FePtNi10 in No. 12, -1.6% uniaxial strain along [010] / r2SCAN / near-Fermi-level density of states (DOS, window half-width ≈ 0.4 eV): 0.948 states/eV per atom / near-EF spin polarization: -69.81 % / max. atomic spin moment ms: 3.244 Bohr magnetons / strain-induced change in total energy: 1.470 meV atom⁻¹ / σ_uniaxial (tensile > 0): -2.613 GPa
PbHfO3 in No. 160, -0.75% biaxial strain in the (0001) plane / HSE06+BSE / refractive index n at 589 nm with electron-hole interaction: 2.566
IrAsTe in No. 31, -1% biaxial strain in the (100) plane / PBEsol / strain-induced change in total energy: 3.659 meV atom⁻¹ / ⟨σ∥⟩ (tension positive): -2.933 GPa
Cd3Hg2Se5 in No. 160, on the lattice of Cd3Hg2S5 / HSE06 / computed E_gap: 0.80 eV
Ta5Pt in C2/m, +1.5% biaxial strain in the (100) plane, other dimensions held / EAM (force field) / wavenumber of the lowest-lying optical phonon at the Brillouin zone centre (negative if imaginary): 72.45 cm^-1
Bi2S3 in No. 15 / rVV10 / cell volume per atom: 28.5 A^3/atom [observed: Bi2S3 (Pnma): volume = 25.36 Å³/atom (diffraction)]
rutile IrO2 / TM / cell volume per atom: 10.8 A^3/atom [observed: volume = 10.68 Å³/atom (diffraction)]
SrN6 in Fddd / HSE06 / lattice parameter a: 6.120 Å / lattice constant b: 11.58 Å / unit-cell edge length c: 12.03 Å / density: 2.674 g/cm3 / mean nearest-neighbour distance: 1.384 Å / smallest first-neighbour distance of strontium: 2.705 Å [observed: a = 6.12, b = 11.546, c = 11.826 Å (single crystal, single-crystal X-ray diffraction, on the paper's own axes), density = 2.73 g/cm³]
wurtzite GaN in P63mc, +2.4% uniaxial strain along [11-20], other dimensions held / PBEsol / computed Eg (direct): 1.722 eV [observed: unstrained GaN (P63mc): band gap = 3.3 eV (298 K)]
ZnO, +1.8% shear strain between [1-100] and [11-20] / r2SCANh / computed E_gap: 2.09 eV [observed: unstrained ZnO (P63mc): band gap = 3.37 eV (300 K)]
Mn2SnNi9 in No. 164 / MN15-L / near-Fermi-level density of states (DOS, window half-width ≈ 0.4 eV): 0.749 states/eV per atom / near-EF spin polarization: -49.48 % / max. atomic spin moment ms: 4.004 Bohr magnetons
Ca3GeO in Imma, +2.25% biaxial strain in the (001) plane, other dimensions held / MACE-MPA-0+D3(BJ) (machine-learned potential) / wavenumber of the lowest-lying optical phonon at the Brillouin zone centre (negative if imaginary): -47.14 cm^-1
Cu2HgSiSeS2Te in No. 8, -0.5% uniaxial strain along [100] / r2SCAN / computed E_gap: 0.50 eV
HfZrO4 in No. 31, -3% uniaxial strain along [100] / DD-r2SCANH / computed E_gap: 4.79 eV
Ti3MoGa2 in No. 10 / HSE06 / cell volume per atom: 15.5 A^3/atom
W3Pt6CoCu2 in No. 65 / optB88-vdW / near-Fermi-level density of states (DOS, window half-width ≈ 0.4 eV): 0.760 states/eV per atom / near-EF spin polarization: -33.45 % / max. atomic spin moment ms: 1.825 Bohr magnetons
Tl3SO4F in No. 215 / DSH / computed Eg (direct): 5.516 eV
K2MgSnTe4 in I-42m / B3PW91 / computed E_gap: 2.13 eV
La3YO6 in No. 156 / MACE-MPA-0 (machine-learned potential) (remark: without LO-TO splitting) / maximum zone-center phonon frequency (no LO-TO splitting): 533 cm^-1
AuIn5 in No. 123 / MS2 / computed E_gap: 0.00 eV
BaSrZn2In2 in No. 164 / HSE12 / bulk modulus B0: 35 GPa
Cd3Te2Se in Cm / PBEsol / cell volume per atom: 32.1 A^3/atom
Nb3MoRu2 in Cmmm / HSE06 (remark: doubtful: it includes the strain energy of another functional's geometry) / ΔHf: -0.38 eV/atom
Sr4O3 in P-43m / HSE06 / cell volume per atom: 26.3 A^3/atom
IrRh3 in No. 47 / LDA / near-Fermi-level density of states (DOS, window half-width ≈ 0.2 eV): 1.158 states/eV per atom / mean Fermi velocity ⟨vF⟩: 4.548 10⁵ m/s
Ti3Mo3Ge2Si in No. 189 / PBEsol / bulk modulus B0: 188 GPa
ZrCoNiSi2 in No. 119, +2% uniaxial strain along [001], other dimensions held / r2SCAN / mean nearest-neighbour distance: 2.391 Å / smallest first-neighbour distance of nickel: 2.260 Å / distance from nickel to the furthest atom in its first coordination sphere: 2.260 Å
AlBrI2 in No. 2 / BEEF-vdW (remark: without LO-TO splitting) / maximum zone-center phonon frequency (no LO-TO splitting): 421 cm^-1
Cu2O in Pn-3m / r2SCAN / ΔHf: -0.49 eV/atom [observed: formation enthalpy = -168.6 kJ/mol (cubic)]
MnRu2Bi in No. 71 / PBEsol / near-Fermi-level density of states (DOS, window half-width ≈ 0.4 eV): 0.650 states/eV per atom / near-EF spin polarization: 83.99 % / max. atomic spin moment ms: 3.570 Bohr magnetons
Co3Si in Fm-3m / LDA / magnetic moment per atom: 0.86 μB per atom
NaCaHgSb in No. 216 / PET-OMAD-S (machine-learned potential) / bulk modulus B0: 34 GPa